Computed values

HfS2 (hafnium(IV) sulfide) [Pa-3]; DFT (PBE); V/N 20.7 Å³/atom
CdCo3N [Pm-3m], ferromagnetic; DFT (PBE); net magnetization 0.62 μB per atom
Ruddlesden-Popper distrontium stannate [I4/mmm]; vdW-DF-cx; electron effective mass 0.36 m₀
HfO7SnSr3 [I4mm]; CHGNet 0.3.0 (machine-learned potential); V/N 14.9 Å³/atom
Al5As3GaP3 [P3m1], (0001) in-plane biaxial strain of -2%; DFT-LDA; electron effective mass 0.32 m₀
Br3Cl3HfZr [P31m], under 1 GPa; PBE+D3(BJ); length of lattice vector a 6.415 angstrom; c lattice constant 6.032 angstrom; mass per unit volume 4.756 g/cc; average nearest-neighbour interatomic distance 2.569 angstrom; shortest Hf–X distance (X in the first shell) 2.510 angstrom; maximum first-shell bond length around hafnium 3.057 angstrom
AlGa2InSe6 [R3]; DFT (PBEsol); V/N 22.0 Å³/atom
O5VW [Pmn21], (001) in-plane biaxial strain of +2.4%; r2SCAN meta-GGA; net magnetization 0.14 μB per atom
BiNa6Sb [P-6m2], uniaxial strain ε = +1% along [1-100]; r2SCAN meta-GGA; V/N 30.1 Å³/atom
ordered CdSe0.5Te0.5 [R3m]; PBE+D3(BJ); formation enthalpy -0.51 eV per atom
Ag7In3 [P3m1], uniaxial strain ε = +0.8% along [0001]; DFT (PBE) (remark: doubtful: the k-mesh, or the interpolation on it, may be too coarse); avg. transverse strain ε_T -0.232 %
CuBiTe2 [P3m1]; DFT (PBE); length of lattice vector a 4.440 angstrom; c lattice constant 7.880 angstrom; mass per unit volume 6.514 g/cc; average nearest-neighbour interatomic distance 2.735 angstrom
KOSeV [Pmm2]; DFT (PBEsol); length of lattice vector a 3.412 angstrom; cell parameter along the b axis 4.413 angstrom; c lattice constant 5.904 angstrom; mass per unit volume 3.456 g/cc; average nearest-neighbour interatomic distance 2.198 angstrom
Ba2HfO6Pb [P4/mmm]; r2SCAN meta-GGA (remark: doubtful); hole effective mass (harmonic mean over directions) 0.586 m₀
C2Fe3Ni3 [C2]; DFT (PBEsol); V/N 9.6 Å³/atom
Al4Cu [C2/m], under 10 GPa; MACE-MPA-0 (machine-learned potential); V/N 14.1 Å³/atom
FeMnO6Sb2 [Cm]; LAK; mean density of states in a window of roughly ±0.2 eV centred on E_F 0.244 states/eV per atom; degree of spin polarisation around E_F -47.02 %; largest atomic spin magnetic moment 4.064 Bohr magnetons
ordered ZnS0.5Se0.5 [P3m1], +3% [11-20] uniaxial strain, lateral dimensions fixed; Stillinger-Weber (force field); E(ε) − E(0) 7.186 meV/atom; σ (uniaxial, tension positive) 3.549 GPa
PtSTe [P3m1]; optB88-vdW; calculated bandgap energy 0.00 eV
monoclinic tungsten diphosphide, uniaxial strain ε = +2.4% along [001]; DFT-LDA; mean density of states in a window of roughly ±0.2 eV centred on E_F 0.233 states/eV per atom; E(ε) − E(0) 7.847 meV/atom; σ (uniaxial, tension positive) 7.620 GPa
WCuAl10 [R-3]; PET-OMat-S (machine-learned potential); second-order elastic constant C44 20.28 GPa; Poisson's ratio (Hill) 0.365; polycrystalline P-wave velocity 5.621 km s⁻¹; shear sound speed (polycrystalline) 2.593 km s⁻¹; Debye temperature from elastic constants 347.3 K
cristobalite-type boron orthophosphate, (001) in-plane biaxial strain of -3%; PBE+D3(BJ); V/N 10.2 Å³/atom; vs experimental value: unstrained BPO4 (I-4): volume 10.38 Å³/atom (diffraction)
Cl6CuFeK2 [P4/mmm]; DFT (PBE); V/N 24.1 Å³/atom
HfN3NbZr [I4mm], (001) in-plane biaxial strain of +1.6%; SevenNet-l3i5 (machine-learned potential); E(ε) − E(0) 9.246 meV/atom; average in-plane stress (σ_xx + σ_yy)/2 (tensile > 0) 7.709 GPa
tetra-auricupride (AuCu); DFT (PBEsol) (remark: doubtful); c lattice constant 3.604 angstrom; vs experimental value: a = 2.8, c = 3.67 Å (diffraction)
rhombohedral ferric fluoride [R-3c]; DFT (PBEsol) (remark: doubtful); hole effective mass (harmonic mean over directions) 1.320 m₀
L12 PtNi3 [Pm-3m]; vdW-DF-cx; net magnetization 0.58 μB per atom; vs experimental value: saturation moment per atom 0.415 μB (Cu3Au type, 0 K, ordered state)
HfTiN2 [P4/mmm], -1% biaxial strain in the (001) plane; LAK; mean density of states in a window of roughly ±0.2 eV centred on E_F 0.412 states/eV per atom; average Fermi velocity 7.266 10⁵ m/s; E(ε) − E(0) 4.369 meV/atom; average in-plane stress (σ_xx + σ_yy)/2 (tensile > 0) -6.819 GPa
orthorhombic CaTiO3 [Pnma], -0.5% uniaxial strain along [001]; PET-MAD-S 1.6 (machine-learned potential); V/N 11.1 Å³/atom; vs experimental value: unstrained CaTiO3 (Pnma): volume 11.17 Å³/atom (diffraction)
TiTaC2 [Fd-3m]; r²SCAN+rVV10 (remark: doubtful: it includes the strain energy of another functional's geometry); energy relative to the R-3m ordering 0.097 meV/atom
GeReS2Se2 [P3m1]; DFT-LDA; mean density of states in a window of roughly ±0.2 eV centred on E_F 0.693 states/eV per atom; degree of spin polarisation around E_F 35.90 %; largest atomic spin magnetic moment 0.497 Bohr magnetons
CuPtMn2 [F-43m]; WC (remark: not the ground state); average Fermi velocity 2.539 10⁵ m/s; largest atomic spin magnetic moment 3.564 Bohr magnetons